Compound, Symmetry, Case, Functional, Remark, Result, observed
Ti3MnPt12, Im-3m, -, r²SCAN, -, elastic constant C44 139.3 GPa; largest spin moment on one atom 4.324 μB; Poisson's ratio (Hill average) 0.307; longitudinal speed of sound in a polycrystal 4.761 km/s; transverse speed of sound in a polycrystal 2.512 km/s; elastic Debye temperature 338.8 K, -
TaNO, "C2/m, no. 12", +1.6% (100) biaxial strain, GGA-PBEsol, -, mean electron effective mass 1.21 electron masses, -
Zr2NbSb, "Ama2, no. 40", -, GGA-PBEsol, -, formation energy -0.39 eV per atom, -
Sc4WMn5, "P4/mmm, no. 123", -, PET-OMat-S (machine-learned potential), -, lowest optical phonon at the zone centre (negative if imaginary) 55.97 cm⁻¹, -
SnSiN2, "Ima2, no. 46", at a pressure of 10 GPa, GW (G₀W₀@r2SCAN), -, calculated smallest direct gap 1.862 eV, -
Cd2HgZnS4, Pm, +3% biaxial strain in the (001) plane, GLLB-SC, -, mean electron effective mass 0.14 electron masses, -
Ga3Sb4BN8, "P3m1, no. 156", -, GGA-PBEsol, -, density of states within about 0.4 eV of the Fermi level 0.253 states/eV per atom, -
PtN2, "Pa-3, no. 205", -0.8% (001) biaxial strain, GGA-PBEsol, doubtful, hole mass (harmonic mean over directions) 0.274 m_e, -
YbYO4, "Cm, no. 8", -, r²SCAN, -, volume 12.4 Å³ per atom, -
C6H12Te2, "P-1, no. 2", -, HSE06+D3, -, calculated band gap 1.78 eV, -
Hf2ZrSiS8, "P-42m, no. 111", -, GGA-PBEsol, -, shear modulus (Hill average) 28.88 GPa; Young's modulus (Hill average) 79.82 GPa; elastic constant C11 170.9 GPa; elastic constant C12 90.27 GPa; elastic constant C13 81.13 GPa, -
Pb3MgSe4, "R-3m, no. 166", +1.5% axial strain in the [1-100] direction, GFN1-xTB (tight binding), -, "energy relative to the unstrained cell 1.017 meV/atom; uniaxial stress, positive in tension 0.891 GPa", -
inverse Heusler Mn2CoSi, -, -, PBEsol+DMFT, -, largest lasting moment of a d shell in the paramagnet 2.768 μB; largest instantaneous moment of a d shell 3.098 μB, -
V6AlSn, "P-3, no. 147", -, MS-PBEl, -, density of states within about 0.4 eV of the Fermi level 1.247 states/eV per atom, -
In2GaPBi2, "I-4m2, no. 119", -, r²SCAN, -, elastic constant C33 68.64 GPa; elastic constant C44 29.75 GPa; Poisson's ratio (Hill average) 0.286; longitudinal speed of sound in a polycrystal 3.453 km/s; transverse speed of sound in a polycrystal 1.892 km/s; elastic Debye temperature 198.3 K, -
CrO, "P42/mmc, no. 131", -1.6% (001) biaxial strain, HSE06, -, net magnetic moment 0.00 μB per atom, -
alpha-WCl6, -, "+6.75% shear, axes [1-100] and [11-20]", GLLB-SC, doubtful, hole mass (harmonic mean over directions) 3.677 m_e, -
MoRu5, "Cmmm, no. 65", -, SevenNet-l3i5 (machine-learned potential), -, bulk modulus 319 GPa, -
HfAlNbN3, P-3m1, P-3m1 order with 33% unlike pairs, LAK, -, calculated band gap 0.00 eV, -
PdSn3, "Pmmn, no. 59", -, MACE-MPA-0 (machine-learned potential), -, volume 23.9 Å³ per atom, PdSn3 (Cmce): volume = 22.45 Å³/atom (diffraction)
β-KrF2, P42/mnm, at 2 GPa, HSE06+D3, without LO-TO splitting, highest zone-center phonon frequency 556 cm⁻¹, -
MgZnSc4Se8, "F-43m, no. 216", -, GGA-PBEsol, -, calculated smallest direct gap 0.427 eV, -
Ag2SnSbSe4, "P2/m, no. 10", -, r2SCAN+rVV10, doubtful: it includes the strain energy of another functional's geometry, formation energy -0.29 eV per atom, -
Ba3Au2Zn2P4, "P-3m1, no. 164", -3% (0001) biaxial strain, MACE-MPA-0 (machine-learned potential), -, volume 23.8 Å³ per atom, -